In the lab, BaMn2As2 (I4/mmm) shows an ordered moment of 3.9 μB (ThCr2Si2 type, for Mn). When barium manganese arsenide (BaMn2As2) (I4/mmm) is calculated with PBEsol, the density of states within about 0.4 eV of the Fermi level is 0.443 states/eV per atom and the largest spin moment on one atom is 3.206 μB.
When Se substituting for Te in SrAg2Te2 (I4/mmm) (1 in 18) is calculated with GW (G0W0@r2SCAN), the computed widest gap near the Fermi level is 1.041 eV and the computed gap between filled and empty levels is 1.041 eV.
When YPd2Zn4 (P4_2/mnm) is calculated with HISS, the computed band gap is 0.00 eV.
We ran EV93 on Ir(Al) (q = 0) (site 2 of 2) in ordered IrGa0.2Al0.8 (P4/mmm) (simulation box of 40 atoms) and found that its density of states within about 0.4 eV of the Fermi level is 0.408 states/eV per atom.
We ran rVV10 on Ge2Bi2S5 (P-3m1) (remark: without LO-TO splitting) and found that its highest zone-center phonon frequency is 261 cm⁻¹.
We ran HSE06 on the (010) surface of Ca2Zn3Al (Cm) (8.9 Å film) (remark: doubtful: it includes the strain energy of another functional's geometry) and found that its surface energy is 0.97 J/m².
When a neutral Hf-on-Ge antisite in HfIrGe (P63mc) (36-atom cell) is calculated with r2SCAN, the mean outward shift of the defect site's first shell of neighbours is 0.075 Å and the largest shift of a host atom is 0.240 Å.
When LaYFe2CSi2 (Cm) is calculated with HSE06, the longitudinal speed of sound in a polycrystal is 5.915 km/s, the transverse speed of sound in a polycrystal is 3.510 km/s and the elastic Debye temperature is 457.4 K.